Calculated properties

tricalcium tungstate (Ca₃WO₆) in P2₁/c, No. 14 was studied in DFT-LDA, where its calculated largest gap near EF equals 3.104 eV and its calculated HOMO-LUMO energy gap ΔEHL equals 3.104 eV. Experiment gives Ca3WO6 (P21/c) a band gap of 3.6 eV (powder, diffuse reflectance). Within DFT (PBE), the (0001) surface of hexagonal WSi2 in P6422 (4.4 Å film) is found to have a specific surface energy of 2.07 J/m². Within r2SCAN meta-GGA, WMo3 in C2/m is found to have a N(E) within ~0.2 eV of EF of 0.505 states/eV per atom. Within DFT (PBE), the (101̄0) 2H-silicon carbide surface (H-capped slab of thickness 5.3 Å) is found to have a calculated minimum direct band gap of 3.523 eV. As measured, bulk SiC (cubic, F-43m) has a smallest direct gap of 6.0 eV (300 K). Within r²SCAN+D3(BJ), WMoS2Se2 in P3m1 is found to have an a-axis length of 3.232 Å and a c lattice constant of 25.44 Å. Within DFT (PBEsol), the (111) diamond-cubic germanium surface in Fd3̄m, No. 227 (H-capped slab of thickness 16.4 Å) is found to have an ionization potential of 4.35 eV. A slab model of the (001) surface of titanium dioxide (TiO₂) (around 14 Å in thickness) was studied in SCAN, where its ionization potential equals 6.90 eV. the (001) Ag₄WO₄ surface in I4/mmm, No. 139 (d_slab = 9.7 Å) was studied in DFT (PBE), where its ionization potential equals 5.30 eV. Within DFT (PBE), a (111) film of Ni3Fe (about 10 Å thick, with Pt for the outermost Ni) (remark: doubtful) is found to have a N(E) within ~0.2 eV of EF of 0.813 states/eV per atom and a spin polarisation in the vicinity of the Fermi level of -51.35 %. Pd₆Te₅Se in R32, No. 155 was studied in DFT (PBEsol), where its ρ equals 9.147 g/cm³, its mean nearest-neighbour distance equals 2.730 Å, its a-axis length equals 7.116 Å, its c lattice constant equals 16.83 Å, its average distance between Se and its 6 nearest neighbours equals 2.718 Å and its average distance between Te and its 6 nearest neighbours equals 2.764 Å. the (112̄0) TiNbC₂ surface in R3̄m, No. 166 (d_slab = 6.2 Å) was studied in r2SCAN meta-GGA (remark: doubtful: it includes the strain energy of another functional's geometry), where its specific surface energy equals 3.56 J/m². Within SevenNet-l3i5+D3(BJ) (machine-learned potential), a neutral Al vacancy (site 3 of 4) in Al4Se3S in P3m1 (32-atom cell, from the pure elements) is found to have a formation energy of 2.34 eV.